Calculated properties

r²SCAN gives the (110) In1 Ni6 Y12 surface in Im-3 a surface energy of 1.19 J/m².
learned potential, on a structure that it relaxed and DFT didn't gives the (100) Rh1 Sc2 Y1 surface in Pnma an adsorption energy of O by a learned potential, on a structure that it relaxed and DFT didn't of -3.69 eV.
r²SCAN predicts that the (110) Hf2 Pd3 Zn1 surface in P4mm has a surface energy of 1.60 J/m².
r²SCAN gives N8 Ra1 Si6 in Imm2 a shear modulus of 117 GPa and a Young's modulus of 287 GPa.
r²SCAN gives ordered CdSn$_{0.5}$Ge$_{0.5}$P$_2$ in I-4 a shear modulus of 35 GPa and a Young's modulus of 89 GPa.
r²SCAN predicts that B1 Ga7 N8 in Cm has a lattice thermal conductivity in its best direction at 300 K by the Boltzmann equation in r2SCAN of 52.93 W/(m K).
HSE06+D3 predicts that La1 O1 Se1 in Cmce has a calculated band gap of 1.40 eV.
r²SCAN predicts that Mg2 Sc2 Ti1 in I4/mmm has a net moment of 0.00 μB per atom.
r2SCAN+rVV10 predicts that ordered MoSe$_{0.5}$S$_{1.5}$ in P3m1 has a shear modulus of 39 GPa and a Young's modulus of 94 GPa.
In experiments on SnS (orthorhombic, Pnma), the density is 5.2 g/cm³. rev-vdW-DF2 predicts that beta-SnS in Cmcm has a density of 5.18 g/cm³ and an energy above competing phases of 11 meV/atom.
r²SCAN gives the (100) B6 Co21 Nb2 surface in Fm-3m a surface energy of 2.93 J/m².
r2SCAN+rVV10 gives ordered Mg$_{0.4}$Cd$_{0.6}$Se in I-4m2 an energy of formation of -1.01 eV per atom.
HSE06 gives ordered Hg$_{0.25}$Zn$_{0.75}$Se in Pmn2$_1$ a calculated least direct gap of 1.60 eV, a density of 6.01 g/cm³ and an energy above competing phases of 10 meV/atom.
Experiment gives Fe1 O1 (wustite, Fm-3m) a thermal conductivity of 10 W/(m K) (296 K). r2SCAN+U gives Fe1 O1 in C2/c (remark: without scattering by spins) a lattice thermal conductivity along a at 300 K by the Boltzmann equation in r2SCAN+U of 9.83 W/(m K), a lattice thermal conductivity along b at 300 K by the Boltzmann equation in r2SCAN+U of 10.52 W/(m K), a lattice thermal conductivity along c at 300 K by the Boltzmann equation in r2SCAN+U of 8.29 W/(m K), a lattice thermal conductivity in its best direction at 300 K by the Boltzmann equation in r2SCAN+U of 10.94 W/(m K) and a mean lattice thermal conductivity with one isotope of each element at 300 K by the Boltzmann equation in r2SCAN+U of 9.87 W/(m K).
r2SCAN+rVV10 predicts that Bi3 Ca6 O1 in Cc (remark: the magnetic order is undecided) has a net moment of 0.09 μB per atom.
r²SCAN predicts that the (010) Al2 Au2 Zn1 surface in Pmmn has a surface energy of 1.05 J/m².
When Bi2 O10 Se3 (C2/c) is measured, the volume is 14.59 Å³/atom (173 K, diffraction). r2SCAN+rVV10 gives Bi2 O10 Se3 in C2/c a volume of 14.5 Å³ per atom.
r²SCAN predicts that the (011) La1 O9 Ta3 surface in P2$_1$/m has a surface energy of 0.66 J/m².
r²SCAN gives the (100) Sb1 Zr1 surface in P2$_1$3 a work function of 4.06 eV.
r2SCAN+rVV10 predicts that Er1 I1 Se1 in Pmmn has a lattice thermal conductivity in its best direction at 300 K by the Boltzmann equation in r2SCAN of 4.20 W/(m K).
When Hf1 Si1 (Pnma) is measured, the formation enthalpy is -142 kJ/mol, or -0.737 eV/atom (298 K). r²SCAN predicts that Hf1 Si1 in Cmcm has an energy of formation of -0.85 eV per atom.
r²SCAN predicts that Sb5 Sc6 Te1 in P4/mmm has a density of 5.47 g/cm³, an energy above competing phases of 12 meV/atom, a cohesive energy of 4.43 eV/atom and a states at Fermi level of 0.25 per eV per atom.
r²SCAN gives the (302) Ca1 S4 Sc2 surface in Pnma a surface energy of 0.75 J/m².
derived from AMSET without the carriers' screening of phonons (r2SCAN's bands fitted to HSE06's, with spin-orbit coupling), and from the phonons' Boltzmann equation (r2SCAN) gives BaSiN2 in Cmce a peak figure of merit with holes at 600 K for the lattice scaled from 300 K of 0.057.
r²SCAN predicts that Al16 Co7 Ti6 in Fm-3m has a calculated band gap of 0.00 eV.
HSE06 gives Al1 Cu1 S4 Zn2 in I-4 a calculated band gap of 3.10 eV.
r²SCAN gives Al4 Ba1 O7 in C2/c a static permittivity of 7.5.
r²SCAN predicts that the (130) B2 Fe5 Y1 surface in Immm has a work function of 3.92 eV.
r²SCAN gives the (21-31) surface of Ba3CaSi8 in R32 a surface energy of 0.73 J/m².
HSE06+D3 predicts that Hf1 O3 Sn1 in R-3 has an energy of formation of -2.58 eV per atom.
AMSET (on r2SCAN's bands) predicts that N9 O1 Si5 Y3 in Pbcm (wavelength: 248, thickness: 2000, diameter: 50, bias: 3, gap: HSE06, bands: semilocal) has a mobility of electrons in the photodiode of 21.7 cm²/(V s) and a mobility of holes in the photodiode of 21.7 cm²/(V s).
r²SCAN gives Mn2 P2 Sr1 in P-3m1 a largest atomic moment of 3.88 μB, a magnetisation of 0.00 T and a lead of parallel spins over the best other order of -375.7 meV per magnetic atom.